- Ta₂ZrC₃ (P-3m1), neutral point defect V(C) (site 3 of 4), relative to the pure elements, supercell of 36 atoms: r2SCAN defect formation enthalpy ΔHf 1.34 eV
- 2H-WSSe (P63mc), sheet, 2 layers: HSE06 (remark: doubtful) electron affinity (EA) 3.14 eV
- BiBaO₂Br (I4mm): PBE+D3(BJ) formation energy from the elements -2.03 eV atom⁻¹
- Al3InGa4Sb8 (P1): MACE-MPA-0 (machine-learned potential) K0 49 GPa
- B2NP (R3m), neutral B vacancy (next to 3 N and 1 P), 28-atom cell, from the pure elements: WC (remark: doubtful: it includes the strain energy of another functional's geometry) defect formation enthalpy ΔHf 1.03 eV
- wurtzite GaP (P63mc), (11-20) surface, 5.8 Å film: PBEsol+D3(BJ) computed band-gap energy 1.13 eV; vs measured: GaP (wurtzite, P63mc): band gap 2.13 eV (nanostructure, 4 K)
- NbVO₄ (I-4m2): PBE near-Fermi-level density of states (DOS, window half-width ≈ 0.4 eV) 0.514 states/eV per atom, DOS spin polarization near EF 88.41 %, maximum local spin moment 1.693 μB
- Al₄CuRh(100) surface (I422), 6.0 Å thick layer: PBEsol E_vac − EF 4.35 eV
- TaWC2 (Pmm2), neutral Ta vacancy, 32-atom cell, from the pure elements: PBEsol defect formation enthalpy ΔHf 5.43 eV
- TlAgSe(010) surface (Pnma), 11.5 Å thick layer: LDA ionization potential (IP) 5.06 eV
- ScCuAsCl (R3m): LDA cell volume per atom 21.2 Å^3/atom
- fcc titanium(110) surface, 8.6 Å thick layer: PBEsol near-Fermi-level density of states (DOS, window half-width ≈ 0.2 eV) 1.496 states/eV per atom